Calculated properties

At the r2SCAN+U level, RbPuGe2Cl8 in P-1 shows an atomic volume of 32 Å³ per atom.
According to DFT-r2SCAN, lanthanum selenite in P-1 has an atomic volume of 16 Å³ per atom. As measured, La2(SeO3)3 (Pnma) has a volume of 15.13 Å³/atom (300 K, diffraction).
At the DFT-r2SCAN level, GaCr3S5 in P1 shows an atomic volume of 19 Å³ per atom.
According to r2SCAN+U, IrV3O9 in C2/c has an atomic volume of 15 Å³ per atom.
At the r2SCAN+rVV10 level, Sr2CaPd3Bi4 in P-4m2 shows an atomic volume of 27 Å³ per atom.
At the DFT-r2SCAN level, Ti5AgSn3 in P63/mcm shows an atomic volume of 19 Å³ per atom.
According to DFT-r2SCAN, Ba6In2P in P21/c has an atomic volume of 47 Å³ per atom.
At the DFT-r2SCAN level, Zr3Rh2Pd in Cmmm shows an atomic volume of 18 Å³ per atom.